| compound | symmetry | case | method | remark | volume [Å³/atom] | measured |
|---|---|---|---|---|---|---|
| CuAl | P-6m2 | - | EAM (force field) | - | 15.0 | CuAl (C2/m): volume = 14.03 Å³/atom (diffraction) |
| V2Au | C2/m | (100) in-plane biaxial strain of +0.5% | HISS | - | 14.5 | - |
| Hf2ZrVN4 | Pmmm | - | DFT-PBEsol | doubtful: the run may have ended in a false, metastable or unconverged electronic or spin state | 10.8 | - |
| Nb3Ni4 | I4/mmm | (110) in-plane biaxial strain of +0.75% | CHGNet 0.3.0 (machine-learned potential) | - | 14.1 | - |
| InAl4AsSb4 | I-4 | 1 GPa | PET-OMat-S (machine-learned potential) | - | 29.2 | - |
| A-type Gd2O3 | - | - | SevenNet-l3i5 (machine-learned potential) | - | 14.5 | Gd2O3 (Ia-3): volume = 15.70 Å³/atom (diffraction) |
| cyclohexasulfur (S) | - | (11-20) in-plane biaxial strain of -2.25% | HSE06+D3 | - | 25.1 | unstrained S (R-3): volume = 23.56 Å³/atom (183 K, diffraction) |
| BaAlBr6 | Fm-3m | - | MS-B86bl | - | 47.4 | - |
| AuAlO2 | Pna21 | - | MACE-MPA-0 (machine-learned potential) | - | 14.4 | - |
| TiNi | R-3m | - | MS0 | - | 13.8 | TiNi (P21/m): volume = 13.64 Å³/atom (diffraction) |
| Rb2NaNF6 | Fm-3m | - | r²SCAN+D3(BJ) | - | 13.7 | - |
| HgMg4Se2Te3 | R3m | - | DFT-r2SCAN | - | 31.0 | - |
| Ag3CuSe2 | R32 | (11-20) in-plane biaxial strain of -1% | r²SCAN+SOC | - | 21.1 | - |
| NiMo | Pm-3m | - | DFT-PBEsol | - | 12.9 | - |
| Ba2ZrS2Te2 | I4/mmm | -3% strain applied along the [001] axis | mBEEF | - | 31.7 | - |
| AgInGa5 | P4/mmm | - | DFT-HSE06 | - | 20.4 | - |